Crystal; Symmetry; Case; Functional; Remark; Result; expt.
TaFe2Al; P4/mmm; neutral Ta-on-Al antisite, 32-atom cell; r2SCAN+rVV10; doubtful: the moment doesn't fit the electron count, so bands are partly filled on this k-mesh; "M_tot per cell 1.548 Bohr magnetons; largest on-site spin moment 0.222 Bohr magnetons"; -
Se2Sr; #15; P replacing Se, on 1 of 16 sublattice sites; r²SCAN; -; "mean dopant–nearest-neighbour distance 2.243 Å; relative variation of the volume per atom 0.772 %"; -
Mg4Cd5HgTe10; C222; -; GGA-PBEsol; -; enthalpy of formation -0.53 eV/atom; -
As4AuLa2Ni3; #115; neutral missing As atom (site 3 of 3), supercell of 40 atoms; OFR2; -; electronic DOS in a window of about ±0.4 eV centered on the Fermi energy 0.484 states/eV per atom; -
Ga3Ge2NbO14Sr3; #150; -; HSE; -; "calculated largest gap near E_F 5.189 eV; calculated occupied-unoccupied gap 5.189 eV"; -
Si(010) surface; #11; 5.8 Å layer with hydrogen surface passivation; HLE16; -; electron affinity (EA) 3.75 eV; -
IrScYZn; -; (110) surface slab, film thickness ~10 Å; GGA-PBEsol; -; electronic DOS in a window of about ±0.2 eV centered on the Fermi energy 0.806 states/eV per atom; -
CGeHf3N; #164; Al replacing Ge, on 1 of 6 sublattice sites; r²SCAN; -; "a 3.244 Å; lattice parameter c 18.92 Å; doped-site bond distance d_avg, averaged over the 6 nearest neighbours 2.878 Å; relative variation of the volume per atom 0.409 %"; -
SrRhZnIn; R3m; (11-20) surface, 8.8 Å film; optPBE-vdW; -; E_vac − E_F 3.63 eV; -
ordered Ta0.5Nb0.5Mo(010) surface; #35; 11.4-Å-thick slab; r²SCAN; -; electronic DOS in a window of about ±0.2 eV centered on the Fermi energy 0.775 states/eV per atom; -
AuCo2S4; #141; neutral missing Au atom, 28-atom supercell, referenced to the pure elements; r2SCAN+rVV10; doubtful: it includes the strain energy of another functional's geometry; E_f 1.07 eV; -
Al3CuRu2; #129; neutral C at an interstitial site, 24-atom supercell, referenced to the pure elements; PET-OMat-S (machine-learned potential); -; E_f 2.82 eV; -
MgRhSi2; Cmcm; -; DFT-LDA; -; electronic DOS in a window of about ±0.2 eV centered on the Fermi energy 0.292 states/eV per atom; -
Fr3LuF6; I4/m; neutral Fr vacancy (6-fold site), 30-atom cell; GGA-PBEsol; -; "M_tot per cell 1 Bohr magnetons; largest on-site spin moment 0.132 Bohr magnetons"; -
CuNi2(001) surface; #141; 10.5-Å-thick slab; vdW-DF2; -; magnetic moment per atom 0.33 μB per atom; -
BMoW; #127; -; r²SCAN; -; electronic DOS in a window of about ±0.4 eV centered on the Fermi energy 0.548 states/eV per atom; -
Bi2S2Te; #166; -; HSE06+D3; -; "a 4.138 Å; lattice parameter c 29.41 Å; crystallographic density D_x 6.965 g/cm³; average distance from each atom to its closest neighbor 2.829 Å; mean layer spacing 9.803 Å"; -
F6ScV; #225; neutral missing Sc atom, supercell of 32 atoms; r²SCAN; doubtful: the run may have ended in a false, metastable or unconverged electronic or spin state; "electronic DOS in a window of about ±0.4 eV centered on the Fermi energy 0.192 states/eV per atom; degree of spin polarisation around E_F 99.97 %"; -
ordered CaZnSi0.5Ge0.5(11-20) surface; #187; 6.3-Å-thick slab; DFT-LDA; -; calculated band gap 0.00 eV; -
Te3Zr; -; 2D form; GGA-PBEsol; doubtful; E_vac − E_F 4.93 eV; -
NV2Zn(10-10) surface; #194; 12.4-Å-thick slab; AM05; -; E_vac − E_F 3.48 eV; -
Cl4Sr(100) surface; #2; 20.3-Å-thick slab; r²SCAN; -; ionisation energy 7.57 eV; -
ordered Sn0.4Si0.1Ge0.5; #8; -; DFT-LDA; -; electronic DOS in a window of about ±0.4 eV centered on the Fermi energy 0.068 states/eV per atom; -
CdPbS3Sn(11-20) surface; #156; 4.0-Å-thick slab; HSE; -; "average distance from each atom to its closest neighbor 2.582 Å; z_max − z_min of the slab's atomic positions 2.290 Å; shortest interatomic contact 2.538 Å"; -
Al2Pd2Ti3; #166; neutral missing Ti atom (next to 6 Al, 6 Pd and 2 Ti), 28-atom supercell, referenced to the pure elements; SOGGA; doubtful: it includes the strain energy of another functional's geometry; E_f 1.67 eV; -
CoNiRuV; #47; -; DFT-LDA; doubtful: it includes the strain energy of another functional's geometry; enthalpy of formation -0.16 eV/atom; -
PbS2SeSn2(110) surface; #36; 5.7-Å-thick slab; HISS; -; calculated band gap 2.53 eV; -
Ni2In-type CoGeMn; -; Al replacing Ge, on 1 of 12 sublattice sites; HSE; doubtful: it includes the strain energy of another functional's geometry; ΔE_sub -0.07 eV; -
ClO3Tl; #160; neutral missing Cl atom, supercell of 35 atoms; DFT-LDA; -; M_tot per cell 1 Bohr magnetons; -
AgCuSn; #216; -; PET-MAD-S 1.6 (machine-learned potential); without LO-TO splitting; top zone-centre optical mode 177 cm^-1; -
CaIrO3-type GeMgO3; -; -; HSE; -; "calculated largest gap near E_F 4.804 eV; calculated occupied-unoccupied gap 4.804 eV"; GeMgO3 (Pbca): optical gap 5.68 eV (polycrystal, 295 K, diffuse reflectance)
Bi2Rh2Y; #59; -; WC; -; electronic DOS in a window of about ±0.2 eV centered on the Fermi energy 0.603 states/eV per atom; -